Computed values

GeCo [Pm-3m], spins ferromagnetic / DFT-LDA / net magnetic moment μ: 0.39 Bohr magnetons per atom
cubic Cd2MnRh [Fm-3m], at 6 GPa / GGA-PBE / net magnetic moment μ: 0.89 Bohr magnetons per atom
cubic AlCNi3 [Pm-3m], at the lattice parameters of MgCNi3 / GGA-PBEsol / net magnetic moment μ: 0.00 Bohr magnetons per atom
orthorhombic NbO8Ti2V [Pmmm], biaxial ε_∥ = +2%, (100) plane / GGA-PBEsol / net magnetic moment μ: 0.13 Bohr magnetons per atom
trigonal O8Si2SrV2 [P-3] / PBE+U / net magnetic moment μ: 0.31 Bohr magnetons per atom
hexagonal Bi4K6MnNa3 [P63/mmc] / GGA-PBE / net magnetic moment μ: 0.00 Bohr magnetons per atom
cubic CdDyO6SbSr [F-43m] / GGA-PBE / net magnetic moment μ: 0.53 Bohr magnetons per atom
rhombohedral CrGe4Mn3 [R3], [0001] axis strained uniaxially by -2.4% / GGA-PBEsol / net magnetic moment μ: 0.82 Bohr magnetons per atom
Li6FeB4O10 [P-1] / PBE+U / net magnetic moment μ: 0.19 Bohr magnetons per atom
cubic Fe2Hf [Fd-3m], AFM stacking of FM (001) layers / GGA-PBEsol / net magnetic moment μ: 0.00 Bohr magnetons per atom [lab value: Fe2Hf (Fd-3m): saturation moment per atom = 1.12 μB (4.2 K, saturation magnetization)]
AsNiS3, 2D slab, at the lattice parameters of NiPS3 / MS2 / net magnetic moment μ: 0.40 Bohr magnetons per atom
L12 PtFe3 [Pm-3m] / GGA-PBE / net magnetic moment μ: 2.13 Bohr magnetons per atom [lab value: saturation moment per atom = 2.24 μB (Cu3Au type, 0 K, ordered state)]
orthorhombic Co7Fe [Pmm2] / DFT-LDA / net magnetic moment μ: 1.66 Bohr magnetons per atom
orthorhombic AgCr2CuS8Ti2 [Imm2], +3% strain along [100], no Poisson relaxation / r²SCAN / net magnetic moment μ: 0.43 Bohr magnetons per atom
MnCo3 [Pm-3m] / GGA-PBE / net magnetic moment μ: 0.36 Bohr magnetons per atom [lab value: Co0.75Mn0.25 (alloy, Fm-3m): saturation moment per atom = 0.5 μB (magnetisation)]
orthorhombic InLuV [Fmm2], biaxial ε_∥ = +1.5%, (010) plane / DFT-LDA / net magnetic moment μ: 0.00 Bohr magnetons per atom
Mn2GaAlSn2 [P4mm], spins alternating (100) planes / LAK / net magnetic moment μ: 0.00 Bohr magnetons per atom
trigonal Mn2Sb2Yb [P-3m1] / r2SCAN+rVV10 (remark: 4f moments left out) / net magnetic moment μ: 0.00 Bohr magnetons per atom
rhombohedral MnPSe3 [R-3] / HSE (remark: not the ground state) / net magnetic moment μ: 1.00 Bohr magnetons per atom
trigonal CdCu2O3 [P3m1] / RPBE / net magnetic moment μ: 0.26 Bohr magnetons per atom
tetragonal O6PbRu2Sr [I-42m] / r2SCAN+rVV10 / net magnetic moment μ: 0.40 Bohr magnetons per atom
cubic BCu2NiPd3 [Fd-3m] / GGA-PBE / net magnetic moment μ: 0.00 Bohr magnetons per atom
hexagonal MnN4Sc2Si [P-6m2] / GGA-PBE / net magnetic moment μ: 0.55 Bohr magnetons per atom
cubic Cr2FeSe4 [Fd-3m] / r²SCAN / net magnetic moment μ: 0.29 Bohr magnetons per atom
tetragonal CaO6Ru2Sr [I-42m], [100] axis strained uniaxially by +3% / GGA-PBE / net magnetic moment μ: 0.38 Bohr magnetons per atom
tetragonal CeRu2Si2 [I4/mmm] / GGA-PBEsol / net magnetic moment μ: 0.05 Bohr magnetons per atom
rock salt NiO, (001)-plane biaxial strain: +1.5%, cell clamped out of plane / LDA (VWN) (remark: not the ground state) / net magnetic moment μ: 0.00 Bohr magnetons per atom
L21 Ni2SnV / DFT-LDA / net magnetic moment μ: 0.14 Bohr magnetons per atom
trigonal FeLi2P2S6 [P312], biaxial ε_∥ = +1%, (0001) plane / GGA-PBEsol / net magnetic moment μ: 0.36 Bohr magnetons per atom
trigonal S4SnV [P3m1], biaxial ε_∥ = -1.5%, (0001) plane / r²SCAN / net magnetic moment μ: 0.17 Bohr magnetons per atom
cubic HgMgNaNd [F-43m] / GGA-PBE (remark: not the ground state) / net magnetic moment μ: 1.03 Bohr magnetons per atom
rhombohedral Li2MnO8V3 [R3m], [0001] axis strained uniaxially by -1.5% / revTPSS / net magnetic moment μ: 0.57 Bohr magnetons per atom